{"formula": "CsTe4", "sg": "P21/c", "xc": "r²SCAN+rVV10", "atomic volume [Å³/atom]": 41}
{"formula": "rock-salt MgS", "sg": "Fm-3m", "xc": "r²SCAN+rVV10", "atomic volume [Å³/atom]": 17, "experiment": "volume 17.61 Å³/atom (diffraction)"}